Simulation summary

As measured, V2O5 (Pmmn) has a smallest direct gap of 2.3 eV (powder, diffuse reflectance).
Task: estimate the DFT-HSE06 result for V$_2$O$_5$ (vanadium pentoxide) [#35].
Answer: calculated direct band gap 3.54 eV